Calculations on alpha-quartz GeO2 (0001) (P3221) (7.6 Å film) with PBE yield an electron affinity of 5.75 eV.

Calculations on In4O3Te3 (010) (Cm) (6.3 Å film) with r2SCAN (remark: doubtful: it includes the strain energy of another functional's geometry) yield an E_surf of 0.46 J m⁻².

Calculations on the neutral point defect Vac_S in Mo2SSe2Te (P3m1) (24-atom cell) with r2SCAN+D3(BJ) yield a mean radial displacement of the defect's first coordination shell (positive outward) of -0.020 angstrom and a maximum host-atom displacement of 0.062 angstrom.

Calculations on a sheet of 3R-MoSSe (2 layers) with HSEsol (remark: doubtful) yield an electron affinity of 4.85 eV.

Calculations on LiBeAs (100) (P4/nmm) (11.3 Å film) with HSE06@PBE yield an E_vac − E_VBM of 4.52 eV.

With PBE0@PBE, we obtain for a sheet of MgPbO2 (P4mm) (2 layers) an E_vac − E_VBM of 5.20 eV.

With WC, we obtain for M'-YTaO4 (P2/c) a calculated largest spacing between adjacent energy levels near the Fermi level of 3.940 eV and a calculated gap between the highest occupied and lowest unoccupied levels of 3.940 eV. As measured, it has a band gap of 5.1 eV (powder, absorption edge and luminescence excitation).

Calculations on Y2BiSb (P4/mmm) with PBE yield a Hill shear modulus of 33.80 GPa, a Young's modulus (Voigt–Reuss–Hill average) of 84.72 GPa, an alloy formation enthalpy from the Fm-3m parent compounds YBi and YSb of 4.909 meV atom⁻¹, a VRH Poisson's ratio of 0.253, a longitudinal sound speed in the polycrystalline material of 3.861 km/s and a vt (polycrystal) of 2.220 km/s.

With r2SCAN, we obtain for Fe2SSe (P4mm) a density of states N(E) averaged over approximately EF ± 0.2 eV of 0.573 states/eV per atom and an average band velocity magnitude at EF of 2.918 10⁵ m/s.

Calculations on In2Ga2AlP5 (11-20) (R3m) (4.0 Å film) with r2SCAN (remark: doubtful: it includes the strain energy of another functional's geometry) yield an E_surf of 0.63 J m⁻².

With PBE, we obtain for InAl4P3As2 (R3m) a K0 of 71 GPa.

Calculations on a (11-20) film of MoP (about 10 Å thick, with Sb for the outermost P) with PBE yield a density of states N(E) averaged over approximately EF ± 0.2 eV of 0.785 states/eV per atom.